Calculated properties

compound; symmetry; system; theory; remark; result; measured
CaC2-type YC2; -; -3% uniaxial strain along [001]; GGA-PBEsol; without LO-TO splitting; highest-frequency Γ mode without LO–TO splitting 1712 cm^-1; -
cubic perovskite CdCsBr3; -; -; GW (G0W0 from PBE); -; calculated bandgap 1.88 eV; CdCsBr3 (P63/mmc): optical gap 4.1 eV (experimental value quoted from earlier work)
AlSb; F-43m; -; PET-MAD-S 1.6+D3(BJ) (machine-learned potential); -; atomic volume 29.1 Å³ per atom; volume 28.86 Å³/atom (diffraction)
trigonal ZnBeSeTe; P3m1; -1.5% biaxial strain in the (0001) plane, other dimensions held; GGA-PBEsol; -; "energy difference ΔE with respect to the unstrained lattice 5.906 meV/atom; avg. in-plane stress (+ = tension) -2.491 GPa"; -
tetragonal CdNaSi; P4/nmm; -; PW91; -; average DOS within approximately ±0.2 eV of the Fermi level 0.397 states/eV per atom; -
zinc-blende AlAs; F-43m; +1.5% uniaxial strain along [001]; GGA-PBE; -; lowest optical-branch frequency at the BZ center (negative for an imaginary mode) 344.1 cm^-1; -
beta-Cu2BaS2; -; -3% biaxial strain in the (001) plane; GGA-PBEsol; -; "lattice parameter along the a axis 3.724 Å; c-axis lattice parameter 12.75 Å; ρ_calc 6.170 g/cm³; mean nearest-neighbor separation 2.513 Å; min. Ba–1NN distance 3.164 Å; longest Ba bond length in the first coordination shell 3.164 Å"; unstrained Cu2BaS2 (I4/mmm): a = 3.91 Å
rock-salt PbSe; -; at 6 GPa; GGA-PBEsol; -; atomic volume 25.9 Å³ per atom; PbSe (Fm-3m) at ambient pressure: volume 28.67 Å³/atom (298 K, diffraction)